{"formula": "cubic SrTiO3", "sg": "Pm-3m", "xc": "HSE06", "calculated Eg [eV]": 3.27, "measured": "band gap = 3.2 eV (cubic perovskite)"}
{"formula": "TiZrHf₂Si₄", "sg": "Pm, No. 6", "case": "+1.6% biaxial strain parallel to (010)", "xc": "PBE", "calculated Eg [eV]": 0.00}
{"formula": "SnPb2SeTe2", "sg": "P-3m1", "case": "-1.2% uniaxial strain along [11-20]", "xc": "r2SCAN", "calculated Eg [eV]": 0.44}
{"formula": "TiZrBa₂O₆", "sg": "P4/mmm, No. 123", "xc": "LAK", "calculated Eg [eV]": 2.28, "measured": "TiZrBa2O6 (alloy, Pm-3m): band gap = 3.3 eV (diffuse reflectance)"}
{"formula": "SnTiSi₂O₈", "sg": "Immm, No. 71", "xc": "PBE", "calculated Eg [eV]": 1.87}
{"formula": "GeSi2", "sg": "C2/m", "case": "-1.5% biaxial strain in the (001) plane", "xc": "PBE+rVV10L", "calculated Eg [eV]": 0.34}
{"formula": "TaScSe₂Te₂", "sg": "P3m1, No. 156", "xc": "rev-vdW-DF2", "calculated Eg [eV]": 0.00}
{"formula": "ScBa2NbO6", "sg": "P4/mmm", "case": "+1.6% biaxial strain in the (001) plane", "xc": "PBE", "calculated Eg [eV]": 0.42}
{"formula": "InN", "case": "+1.5% biaxial strain parallel to (0001)", "xc": "PBE+D3", "calculated Eg [eV]": 0.00, "measured": "unstrained InN (wurtzite, P63mc): band gap = 0.7 eV (298 K, approximate)"}
{"formula": "GeSiO₄", "sg": "P6₃, No. 173", "case": "-1.5% biaxial strain in (0001), no Poisson relaxation", "xc": "PBEsol", "calculated Eg [eV]": 4.39}
{"formula": "CoAsP", "sg": "P21", "case": "-3.6% biaxial strain in the (001) plane, other dimensions held", "xc": "PBE", "calculated Eg [eV]": 0.45}
{"formula": "rock-salt SrO", "sg": "Fm-3m", "xc": "GW (G₀W₀@PBE)", "calculated Eg [eV]": 4.94, "measured": "band gap = 5.8 eV"}